DFT results

Gd3InSi (I4/mcm, #140) was studied in r2SCAN, where its theoretical bandgap energy equals 0.0 eV.
stannite Ag2GeS4Zn was studied in an optimally tuned hybrid with spin-orbit coupling, where its theoretical bandgap energy equals 2.0 eV. Experimentally, it has a band gap of 2.5 eV (tetragonal).
Cd8Mg7S8Se8Sn (Cm, #8) was studied in HSEsol, where its theoretical bandgap energy equals 2.0 eV.
ordered Hf0.125Zr0.875O2 (P1, #1) was studied in HSE06, where its theoretical bandgap energy equals 5.5 eV.
Within r2SCAN+D4, N2Y3 (P-3m1, #164) is found to have a theoretical bandgap energy of 0.0 eV.
Bi12FeO28Ta3 (P1, #1) was studied in HSE06, where its theoretical bandgap energy equals 1.1 eV.
Bi2O7Si2 (C2/m, #12) was studied in DD-r2SCANH with spin-orbit coupling, where its theoretical bandgap energy equals 4.0 eV.
ordered Sb2Se0.75S2.25 (P-1, #2) was studied in HSE06, where its theoretical bandgap energy equals 1.7 eV.
FeO6Sb2 (P42/mnm, #136) was studied in HSE06, where its theoretical bandgap energy equals 0.5 eV.
Within r2SCAN, Pd4Si2Y (P42/mnm, #136) is found to have a theoretical bandgap energy of 0.0 eV.
Within r2SCAN, Sr3Ga2P4 (C2/c) is found to have a theoretical bandgap energy of 1.4 eV.
Within r2SCAN, LiMn3O6 (I41/amd, #141) is found to have a theoretical bandgap energy of 0.5 eV.
Within HSE06, AgTe4Y5 (I4/m, #87) is found to have a theoretical bandgap energy of 0.0 eV.
Within HSE06, Ag16Ge7Hg8S32W (P1, #1) is found to have a theoretical bandgap energy of 0.5 eV.
Within HSE06, Ru11IrO48 (C2) is found to have a theoretical bandgap energy of 1.5 eV.
BaO5Y2Zn (Pnma, #62) was studied in HSE06, where its theoretical bandgap energy equals 4.7 eV.
LaO4Y (Cm, #8) was studied in DD-RSH-CAM with spin-orbit coupling, where its theoretical bandgap energy equals 6.9 eV.
Within HSE06, BiKO8W2 (C2/c, #15) is found to have a theoretical bandgap energy of 4.0 eV.
Bi8Br4S16Sb3W (P-1, #2) was studied in HSE06, where its theoretical bandgap energy equals 0.4 eV.
Hf14ZrTaO32 (P1) was studied in HSE06, where its theoretical bandgap energy equals 1.5 eV.
N2SiSr (P21/c, #14) was studied in HSE06, where its theoretical bandgap energy equals 4.2 eV. When it is measured, the band gap is 4.2 eV (powder, diffuse reflectance).
CsSrAsTe3 (P21/c) was studied in HSE06, where its theoretical bandgap energy equals 1.6 eV.
Within G0W0 with spin-orbit coupling, Ag2Cs2Te4Ti (C222, #21) is found to have a theoretical bandgap energy of 2.0 eV.
orthorhombic BaSi2 (Pnma, #62) was studied in G0W0 with spin-orbit coupling, where its theoretical bandgap energy equals 1.4 eV. Experimentally, it has a band gap of 1.3 eV.
Within GW (G0W0 from r2SCAN), In2S3 (I41/amd) (start: r²SCAN) is found to have a theoretical bandgap energy of 2.1 eV. When it is measured, the band gap is 2.12 eV (powder, optical characterisation).
Within HSE06, H2NNa3O3Si (P-1, #2) is found to have a theoretical bandgap energy of 5.4 eV.
OTi4Zn2 (C2/m, #12) was studied in r2SCAN, where its theoretical bandgap energy equals 0.0 eV.
AgLa3Se7Si (P63, #173) was studied in HSE06, where its theoretical bandgap energy equals 2.3 eV.
Within r2SCAN, La35LuMo6O72 (P1, #1) is found to have a theoretical bandgap energy of 2.7 eV.
Within DD-r2SCANH with spin-orbit coupling, AlCaO4Y (Cmcm, #63) is found to have a theoretical bandgap energy of 6.2 eV.
Nb2O6Ta (P42/mnm, #136) was studied in HSE06, where its theoretical bandgap energy equals 0.0 eV.
wurtzite-derived N3SbZn2 was studied in DD-RSH-CAM with spin-orbit coupling, where its theoretical bandgap energy equals 1.8 eV. Measurements on N3SbZn2 (alloy, P63mc) find a band gap of 1.55 eV (film, 4.25 K, near-band-edge photoluminescence).